First-principles data

PBEsol predicts that PbLi7Si2 [Cmmm, orthorhombic] has a formation energy per atom of -0.27 eV/atom.
r²SCAN gives SnKF3 [P-1, triclinic] a formation energy per atom of -2.71 eV/atom.
PBEsol gives PtGe2 [Fm-3m, cubic] a volume per atom of 18.0 Å³ per atom. As measured, PtGe2 (Pnnm) has a volume of 17.39 Å³/atom (diffraction).
r²SCAN gives MoO2F2 [R3, rhombohedral] an optical dielectric constant calculated with r2SCAN of 2.78.
r²SCAN gives Al4SrO7 [C2/c, monoclinic] a net magnetization of 0.00 μB per atom.
HSE06 predicts that PbNa2TeO6 [R-3, rhombohedral] has a calculated band gap of 1.92 eV.
r²SCAN predicts that WTaCa2N4 [P-6m2, hexagonal] has a net magnetization of 0.00 μB per atom.
G0W0 with spin-orbit coupling predicts that KSbO2 [C2/c, monoclinic] has a calculated band gap of 3.80 eV.
r²SCAN predicts that OsRe2V2Si [Cmmm, orthorhombic] has a volume per atom of 13.4 Å³ per atom.
optB86b-vdW predicts that In2Tl3Cl7 [P1, triclinic] has a calculated band gap of 2.34 eV.
r²SCAN+rVV10 gives Pd3Se [I-42m] a crystallographic density Dx of 10.50 g/cm³, a decomposition energy (negative if stable) of 45 meV atom⁻¹, a cohesive energy (E_coh) of 4.18 eV/atom and a Fermi-level density of states of 0.33 per eV per atom.
r²SCAN predicts that Ca3GeTe4 [R3m, rhombohedral] has an optical dielectric constant calculated with r2SCAN of 8.21.
r²SCAN predicts that Ga3Ni4Si [R3, rhombohedral] has a solar absorptance of a flat surface of 46 %, a plasmonic quality factor −ε1/ε2 at 532 nm of 0.00, a reflectance at 532 nm of 53 %, a luminous transmittance in daylight (10 nm film) of 21 % and a 532 nm reflectivity contrast between light polarizations of 0 points.
r²SCAN+rVV10 predicts that V2O5 [Pmna, orthorhombic] has a crystallographic density Dx of 3.55 g/cm³, a decomposition energy (negative if stable) of 39 meV atom⁻¹ and a cohesive energy (E_coh) of 5.91 eV/atom. When V2O5 (Pmmn) is measured, the density is 3.357 g/cm³ and the cohesive energy is 5.68 eV per atom (atomization enthalpy at 298 K, from measured heats, thermochemical cycle).
r²SCAN+rVV10 gives TiO3H2 [Ima2, orthorhombic] a net magnetization of 0.00 μB per atom.
PET-OMAD, anharmonic (SCPH) (on a structure that the potential relaxed and DFT didn't) predicts that Be2Co [I4/mmm, tetragonal] (temperature: 300) has a static ω_min in the supercell (SCPH, ML potential, T = 300 K) of 85 1/cm, a lowest static phonon frequency among unit-cell-doubling modes at 300 K from SCPH using a machine-learning interatomic potential of 102 1/cm, an anharmonicity measure σ^A at 300 K (SCPH, MLIP) of 0.19, a MLIP-based SCPH lattice vibrational free energy at 300 K of 54.7 meV atom⁻¹ and a dynamical stabilization temperature (SCPH, machine-learned potential) of 0.0 K.
r²SCAN+rVV10 predicts that InSeCl [P3m1, trigonal] has an electron band mass of 0.23 m0.
r²SCAN predicts that rhombohedral BiAgSe2 [R-3m, rhombohedral] has a static dielectric constant of 83.4.
HSE06 gives Li3La7B8O24 [P1, triclinic] a calculated smallest valence-to-conduction band separation at the same k-point of 6.54 eV.
r²SCAN+rVV10 gives PdCaTe [F-43m, cubic] a lowest optic-mode frequency ω_opt,min of 101 1/cm and a highest zone-centre vibrational frequency including the LO shift of 216 1/cm.
r²SCAN predicts that Sc3CdC [Pm-3m] has a crystallographic density Dx of 4.56 g/cm³, a decomposition energy (negative if stable) of -90 meV atom⁻¹, a cohesive energy (E_coh) of 4.72 eV/atom and a Fermi-level density of states of 0.62 per eV per atom.
derived from a calculation of effective masses (r²SCAN on HSE06+D3's structure, without spin-orbit coupling) gives SnS [Pnma, orthorhombic] an effective mass of holes in the lightest intralayer direction at the r2SCAN level of 0.17 m0 and an in-plane m*h,max/m*h,min (r2SCAN) of 1.4.
r²SCAN predicts that SrPbS2 [I41/amd] has a net magnetization of 0.00 μB per atom.
r²SCAN+rVV10 gives fluorite-type NbH2 [Fm-3m] a crystallographic density Dx of 6.75 g/cm³, a decomposition energy (negative if stable) of -34 meV atom⁻¹, a cohesive energy (E_coh) of 4.10 eV/atom and a Fermi-level density of states of 0.31 per eV per atom. Experimentally, it has a cohesive energy of 4.13 eV per atom.
r²SCAN+rVV10 predicts that In2PdMg2 [P4/mmm, tetragonal] has a minimum ħω_p over polarizations of 5.44 eV and a ratio of the two largest principal plasma energies (smaller/larger) of 1.
r²SCAN predicts that HfGeSe [P4/nmm] has a net magnetization of 0.00 μB per atom.
r²SCAN+rVV10 gives In2NaTe4 [I422, tetragonal] a crystallographic density Dx of 5.35 g/cm³, a decomposition energy (negative if stable) of 111 meV atom⁻¹, a cohesive energy (E_coh) of 2.81 eV/atom and a Fermi-level density of states of 0.48 per eV per atom.
r²SCAN predicts that IrBaB [Cmce, orthorhombic] has a crystallographic density Dx of 8.60 g/cm³, a decomposition energy (negative if stable) of 153 meV atom⁻¹, a cohesive energy (E_coh) of 5.49 eV/atom and a Fermi-level density of states of 0.33 per eV per atom.
r²SCAN+rVV10 predicts that KRbSe [F-43m, cubic] has a crystallographic density Dx of 2.83 g/cm³ and a cohesive energy (E_coh) of 2.75 eV/atom.
a calculation of effective masses (r²SCAN on HSE06's structure, without spin-orbit coupling) gives InSeBr [R3m, rhombohedral] a direction-averaged hole mass of 1.29 m0, an electron density-of-states effective mass of 1.35 m0, a m*e along the lightest axis of 0.46 m0, a m*e along the heaviest axis of 1.28 m0, an energy of the next band above the CBM at the same k-point, relative to the CBM of 2.89 eV and a hole density-of-states effective mass of 4.53 m0.
HSE06 gives NaAgMgTe2 [P3m1] a calculated smallest valence-to-conduction band separation at the same k-point of 1.72 eV.
r²SCAN+rVV10 gives Cs2NaRhF6 [R-3m] a crystallographic density Dx of 5.00 g/cm³, a decomposition energy (negative if stable) of -53 meV atom⁻¹ and a cohesive energy (E_coh) of 4.07 eV/atom.